cadmium gallate spinel / HSE06 / calculated minimum direct band gap 3.523 eV [measured: band gap = 3.5 eV (powder, diffuse reflectance)]
orthorhombic ZnSiPBi [I212121] / HSE06 / calculated minimum direct band gap 0.545 eV / directionally averaged hole effective mass (harmonic mean) 0.114 mₑ
AuInS2 [I-42d], on the lattice of AgInS2 / HSEsol+SOC (remark: doubtful: the gap is so narrow that the bands may be crossed or inverted) / calculated minimum direct band gap 0.116 eV
tetragonal NaLiRaSnSe4 [I-4], +2.4% uniaxial strain along [001] / DD-PBE0 / calculated minimum direct band gap 3.339 eV
rock-salt MgSe [Fm-3m], -1.5% uniaxial strain along [111] / OFR2 / calculated minimum direct band gap 3.051 eV [measured: unstrained MgSe (zincblende, F-43m): band gap = 4.0 eV]
trigonal AlSnTe3 [P-31m] / HSE06 / calculated minimum direct band gap 1.331 eV
tetragonal MgPb2S2Se [I4/mmm], at 2 GPa / HSE06 / calculated minimum direct band gap 1.606 eV
rhombohedral Mg2GaBiO6 [R3], -4.5% biaxial strain in the (10-10) plane, other dimensions held / AM05 / calculated minimum direct band gap 1.951 eV